tetragonal Pd2PtFe3 (P4/mmm, no. 123) | LAK | volume per atom: 14.6 Å³/atom
trigonal AlGa4InAs6 (P3m1, no. 156) | GGA-PBE | heat of formation: -0.32 eV/atom
alpha-Ti3C2Si | GGA-PBEsol | lattice constant a: 3.043 Å | c: 17.59 Å | D_calc: 4.608 g/cm^3 | average distance from each atom to its closest neighbor: 2.191 Å | distance from titanium to the closest atom in its first coordination shell: 2.074 Å | maximum distance from Ti to its first-shell neighbors: 2.167 Å; vs measured: a = 3.07, c = 17.67 Å, density 4.4 g/cm³
orthorhombic SnTiSe4 (Imma, no. 74) | r²SCAN | heat of formation: -0.80 eV/atom
BiSbTe3, sheet | RPBE | theoretical band gap: 0.79 eV
orthorhombic Ta2O5 (tantalum pentoxide) (Pbam, no. 55) | HSE06@PBE | theoretical band gap: 4.82 eV; vs measured: Ta2O5 (phase not stated): band gap 3.9 eV
hexagonal InPS2 (P-6m2, no. 187) | r²SCAN | theoretical band gap: 0.00 eV
In2PAs (R3m) | r²SCAN | volume per atom: 27.1 Å³/atom
NbMo (R-3m) | r²SCAN | volume per atom: 17.2 Å³/atom
monoclinic MnSbS2Br (C2/m, no. 12), FM ordering | GGA-PBE (remark: doubtful: it includes the strain energy of another functional's geometry) | heat of formation: -0.50 eV/atom
hexagonal Ru3Mn (P6_3/mmc, no. 194) | RPBE | theoretical band gap: 0.00 eV
hexagonal ZnMgO2 (P-6m2, no. 187), uniaxially strained by -0.8% along [0001] | GW (G₀W₀@PBEsol) | theoretical E_g (direct): 3.833 eV; vs measured: ZnMgO2 (alloy, P63mc): band gap 4.5 eV (film)